DFT results

As measured, NdN (Fm-3m) has a volume of 16.87 Å³/atom (diffraction).
Task: estimate the r²SCAN+D4 result for NdN [Fm-3m].
Answer: volume 17.0 Å^3/atom

Experiment gives HfB2 (P6/mmm) a volume of 9.90 Å³/atom (diffraction).
Q: What does HSEsol give for AlB2-type HfB2 [P6/mmm, no. 191]?
A: The volume is 9.7 Å^3/atom.

When Na3MoO4Cl (P4/nmm) is measured, the volume is 16.66 Å³/atom (296 K, diffraction).
Q: What does B3LYP give for Na3MoO4Cl [P4/nmm, no. 129]?
A: The volume is 17.0 Å^3/atom.

Measurements on FeBO3 (R-3c) find a volume of 8.95 Å³/atom (diffraction).
Task: estimate the r²SCAN+U result for calcite-type FeBO3 [R-3c, no. 167].
Answer: volume 9.0 Å^3/atom

When ThS2 (Pnma) is measured, the volume is 22.29 Å³/atom (diffraction).
Task: estimate the LDA result for PbCl2-type ThS2.
Answer: volume 21.3 Å^3/atom

Task: estimate the PET-MAD (a learned potential that was trained on r²SCAN), at its own relaxed structure and not DFT's result for Pd2HfIn [Fm-3m].
Answer: volume 17.5 Å^3/atom

When Ag7AsS6 (P213) is measured, the volume is 20.52 Å³/atom (diffraction).
Task: estimate the HSE06+D3 result for argyrodite-type Ag7AsS6.
Answer: volume 19.7 Å^3/atom

Experimentally, Ba2B10O17 (P-1) has a volume of 10.64 Å³/atom (296 K, diffraction).
Task: estimate the r²SCAN+rVV10 result for Ba2B10O17 [P-1, no. 2].
Answer: volume 10.5 Å^3/atom

When CsH (Fm-3m) is measured, the volume is 32.40 Å³/atom (diffraction).
Task: estimate the LAK result for B1 CsH.
Answer: volume 32.3 Å^3/atom

In experiments on PrNi (Cmcm), the volume is 22.06 Å³/atom (diffraction).
Q: What does RPBE give for CrB-type PrNi?
A: The volume is 23.5 Å^3/atom.

In experiments on FeF2 (P42/mnm), the volume is 12.16 Å³/atom (diffraction).
Task: estimate the optB88-vdW result for rutile FeF2 [P4_2/mnm, no. 136].
Answer: volume 12.2 Å^3/atom

In the lab, Mn3O4 (I41/amd) shows a volume of 11.21 Å³/atom (diffraction).
Task: estimate the vdW-DF3-opt2 result for alpha-Mn3O4.
Answer: volume 10.9 Å^3/atom

Experimentally, PrLuSe3 (Cmcm) has a volume of 25.67 Å³/atom (193 K, diffraction).
Q: What does optB86b-vdW give for PrLuSe3 [Cmcm, no. 63]?
A: The volume is 26.0 Å^3/atom.

In experiments on Ca3ZrSi2O9 (P21/c), the volume is 13.05 Å³/atom (diffraction).
Q: What does revPBE+D3 give for baghdadite (Ca3ZrSi2O9)?
A: The volume is 13.1 Å^3/atom.

Measurements on NiF2 (P42/mnm) find a volume of 11.11 Å³/atom (diffraction).
Task: estimate the PBE+U result for rutile-type NiF2.
Answer: volume 11.8 Å^3/atom

As measured, Li2In2SiS6 (Cc) has a volume of 21.87 Å³/atom (296 K, diffraction).
Task: estimate the r²SCAN0 result for Li2In2SiS6 [Cc].
Answer: volume 22.1 Å^3/atom